Computed values

## trigonal In3B3P5As (space group P3m1, No. 156)
PBE results
volume per atom: 18.9 Å^3/atom

## orthorhombic Pb2HgSe2Te (space group Immm, No. 71)
PBE+SOC results
remark: doubtful
N(E) within ~0.2 eV of EF: 0.288 states/eV per atom

## hexagonal Zr2Mo2C3Si (space group P63mc, No. 186)
PET-MAD-S 1.6 (machine-learned potential) results
min. optical phonon freq. at Γ (imag. as negative): 58.71 1/cm

## TaW2Mo3 (space group Pm), -0.75% uniaxial strain along [100]
PBEsol results
N(E) within ~0.2 eV of EF: 0.451 states/eV per atom
strain energy per atom: 0.901 meV atom⁻¹
uniaxial stress σ (positive in tension): -2.320 GPa

## GdBi (space group Fm-3m), -0.8% biaxial strain in the (111) plane
PBEsol results
unit-cell edge length a: 6.278 angstrom
calculated density: 9.832 g cm⁻³
mean NN distance: 3.139 angstrom
smallest first-neighbour distance of bismuth: 3.139 angstrom
longest Bi bond length in the first coordination shell: 3.139 angstrom
strain perpendicular to the (111) plane: 0.848 %
experiment: unstrained GdBi (Fm-3m): a = 6.295 Å

## antiperovskite Mn3GaC, no spin
PBE results
N(E) within ~0.4 eV of EF: 1.593 states/eV per atom
energy difference ΔE with respect to the ferromagnetically initialised state: 171.8 meV per Mn atom

## monoclinic Cu2In3 (space group C2/m, No. 12)
LDA results
remark: doubtful: it includes the strain energy of another functional's geometry
heat of formation: 0.20 eV per atom

## 24R-silicon carbide, +1% biaxial strain in the (0001) plane, other dimensions held
Tersoff (force field) results
strain energy per atom: 3.842 meV atom⁻¹
mean biaxial stress (tension positive): 5.819 GPa

## trigonal InScN2 (space group P3m1, No. 156)
PET-OMat-S (machine-learned potential) results
elastic stiffness coefficient c44: 57.24 GPa

## tetragonal TaNbGa6 (space group P4/mmm, No. 123)
PET-OMat-S (machine-learned potential) results
Hill shear modulus: 77.71 GPa
Young's modulus (Voigt–Reuss–Hill average): 193.2 GPa
elastic stiffness coefficient c11: 218.2 GPa
elastic stiffness coefficient c12: 112.8 GPa
elastic stiffness coefficient c13: 55.64 GPa
elastic stiffness coefficient c33: 246.5 GPa

## orthorhombic Al4PAs3 (space group Pmm2, No. 25), +1% biaxial strain in the (001) plane
PET-MAD-S 1.6 (machine-learned potential) results
volume per atom: 22.5 Å^3/atom

## rhombohedral Hf2Ti3CN4 (space group R3m, No. 160), +1.5% shear strain between [0001] and [1-100]
PBE results
N(E) within ~0.2 eV of EF: 0.354 states/eV per atom
strain energy per atom: 1.429 meV atom⁻¹
shearing stress (τ): 2.885 GPa

## Ca3CdF8 (space group Cmmm), -3% uniaxial strain along [001], other dimensions held
PBE results
mean NN distance: 2.345 angstrom
smallest first-neighbour distance of calcium: 2.344 angstrom
longest Ca bond length in the first coordination shell: 2.380 angstrom

## monoclinic WCrB8 (space group C2/m, No. 12)
PBE results
smallest first-neighbour distance of boron: 1.750 angstrom
longest B bond length in the first coordination shell: 2.288 angstrom

## rhombohedral Nb2CSi (space group R-3m, No. 166)
PBEsol results
volume per atom: 13.9 Å^3/atom

## hexagonal Rb3Mn2NiF9 (space group P63/mmc, No. 194)
r2SCAN results
highest spin moment of any atom: 4.580 μ_B

## SnSi3O8 (space group C2)
PBEsol results
electron effective mass: 0.71 m₀

## monoclinic Au2PdInSn4 (space group P2/m, No. 10)
r2SCAN results
N(E) within ~0.2 eV of EF: 0.414 states/eV per atom

## tetragonal FeRu (space group P4/mmm, No. 123)
PBE+D2 results
remark: doubtful
volume per atom: 11.7 Å^3/atom

## tetragonal Cs2HgBiCl6 (space group P4/mmm, No. 123)
PW91 results
N(E) within ~0.2 eV of EF: 0.194 states/eV per atom

## orthorhombic NaCd (space group Pmmn, No. 59), -1.2% uniaxial strain along [100]
PBEsol results
N(E) within ~0.2 eV of EF: 0.383 states/eV per atom
strain energy per atom: 0.944 meV atom⁻¹
uniaxial stress σ (positive in tension): -0.579 GPa

## orthorhombic Ba2SrHfTi2O9 (space group Cmmm, No. 65), -1% biaxial strain in the (001) plane
PBE results
volume per atom: 13.2 Å^3/atom

## rhombohedral Mn2AsBr (space group R3m, No. 160)
MACE-MPA-0 (machine-learned potential) results
remark: doubtful: it includes the strain energy of another functional's geometry
heat of formation: -0.05 eV per atom

## rhombohedral YZrS2 (space group R-3m, No. 166), at 3 GPa
PBE results
N(E) within ~0.2 eV of EF: 0.467 states/eV per atom
⟨vF⟩: 7.376 10⁵ m/s